Simulation summary

* ordered W0.5Mo0.5Se0.25S1.75 (Cm, no. 8), +2% biaxial strain in the (100) plane: r2SCAN+rVV10 theoretical electronic band gap 0.53 eV
* BiSbSeTe2 (Cm, no. 8), +3% biaxial strain in the (001) plane: HSE06@PBE (remark: doubtful: the gap is so narrow that the bands may be crossed or inverted) theoretical direct gap Eg,dir 0.094 eV
* CdBe3F8 (C2/m): GGA-PBEsol effective mass of electrons 0.61 m_e
* YTaBr7Cl (P1, no. 1), -1.2% biaxial strain in the (100) plane: LDA effective mass of electrons 1.50 m_e
* In2GaAl3N6 (P3m1): rSCAN (remark: doubtful) directional harmonic mean hole mass ⟨1/mh*⟩⁻¹ 0.807 m_e
* Pb2TiSnO6 (P4/mmm, no. 123): r²SCAN E_f -2.07 eV atom⁻¹
* LaBi2FeO6 (R3, no. 146): GGA-PBE (remark: doubtful) directional harmonic mean hole mass ⟨1/mh*⟩⁻¹ 1.992 m_e
* Cu2MnBr6, isolated sheet: GGA-PBE total magnetic moment per atom 0.33 μ_B/atom
* TiSi2 (Fm-3m, no. 225): GGA-PBE total magnetic moment per atom 0.00 μ_B/atom
* ordered In0.75Ga0.25As (R3m, no. 160), +1.6% biaxial strain in the (0001) plane, other dimensions held: r²SCAN strain energy 5.965 meV per atom, ⟨σ∥⟩ (tension positive) 2.128 GPa
* SnGe6Pb (P3m1, no. 156): PET-OMat-S (machine-learned potential) lowest Γ-point phonon frequency excluding acoustic modes (imaginary reported as negative) 22.62 cm^-1
* ordered Si0.5Sn0.5 (P-6m2, no. 187): GFN1-xTB (tight binding) c44 20.04 GPa
* SnSi2 (I4/mmm, no. 139): GFN1-xTB (tight binding) volume per atom 16.7 Å3/atom
* SnSi3C4 (P-43m): LDA lowest Γ-point phonon frequency excluding acoustic modes (imaginary reported as negative) 221.8 cm^-1, mean high-frequency relative permittivity 7.839, n∞ (orientational average) 2.800, refractive index difference ne − no 0.000
* ordered Hg0.5Zn0.5S0.75Te0.25 (P3m1, no. 156), +2.25% shear strain between [1-100] and [0001]: Stillinger-Weber (force field) strain energy 0.813 meV per atom, tangential stress 0.475 GPa
* ordered Hf0.5Zr0.5I2Cl2 (P2, no. 3): LDA polycrystalline shear modulus in the Voigt-Reuss-Hill approximation 9.57 GPa, VRH-averaged elastic modulus E 25.06 GPa
* ordered PdGe0.5Si0.5 (P21/m, no. 11): GGA-PBE theoretical electronic band gap 0.00 eV
* ordered Zr0.5Ti0.5O2 (I-4m2, no. 119), +2% biaxial strain in the (001) plane: GW (G₀W₀@PBE) theoretical electronic band gap 3.53 eV; vs measured: unstrained Zr0.5Ti0.5O2 (alloy, Pbcn): band gap = 3.65 eV (diffuse reflectance at room temperature)
* NiAs (F-43m): revPBE density of electronic states g(E) within roughly 0.2 eV on either side of the Fermi level 0.868 states/eV per atom, E − E(P63/mmc) 386.8 meV per atom
* PbSi3C2Ge2 (Cmm2), at 5 GPa: TPSS density of electronic states g(E) within roughly 0.2 eV on either side of the Fermi level 0.246 states/eV per atom
* PbZn3S4 (P3m1, no. 156): GGA-PBEsol (remark: without LO-TO splitting) ω_max(Γ) 334 cm^-1
* MoCo2Al (P4/mmm, no. 123): EAM (force field) (remark: doubtful: it relaxed to a cell whose proportions differ from the given one's by over 8%) bulk modulus 108 GPa
* ordered MoSe1.25S0.75 (Cm, no. 8), -0.5% uniaxial strain along [010]: r2SCAN+D3(BJ) first-shell Mo bond distance (max.) 2.531 Å, strain averaged over the two transverse directions 0.127 %
* 3R-MoSe2 (R3m): rVV10 crystallographic density Dx 6.598 g/cm³, average nearest-neighbour interatomic distance 2.569 Å, a-axis length 3.360 Å, c 19.60 Å, avg. NN distance at the Se site (3 neighbors) 2.570 Å; vs measured: a = 3.292, c = 19.392 Å (3R); MoSe2 (P63/mmc): density = 6.9 g/cm³